1. TiNbP in Pnma: r²SCAN volume 15.0 Å^3/atom
2. C₁₂H₆O₄S₄ in P2₁/c: r2SCAN+rVV10 volume 12.0 Å^3/atom
3. LaTiBi3 in Pbcm: r2SCAN+rVV10 volume 28.7 Å^3/atom
4. Zr2N2Te in P63/mmc: r²SCAN volume 16.8 Å^3/atom
5. NiScGaO₄ in Imma: r2SCAN+U volume 10.8 Å^3/atom
6. LaRhGa2Al4 in P4/mmm: r²SCAN volume 18.6 Å^3/atom
7. Sr3Pd3Si in C2/m: r²SCAN volume 25.8 Å^3/atom
8. C₈H₁₄N₄O₄ in P1̄: r2SCAN+rVV10 volume 8.7 Å^3/atom
9. LaSe₂S in Cmcm: r2SCAN+rVV10 volume 24.2 Å^3/atom
10. Cu₅Si₂Se₇ in C2: r²SCAN volume 20.6 Å^3/atom
11. Li2NpTiS4 in P2/m: r²SCAN volume 18.8 Å^3/atom
12. KSmP₄O₁₂ in C2/c: r²SCAN volume 13.4 Å^3/atom; vs measured: volume 13.39 Å³/atom (diffraction)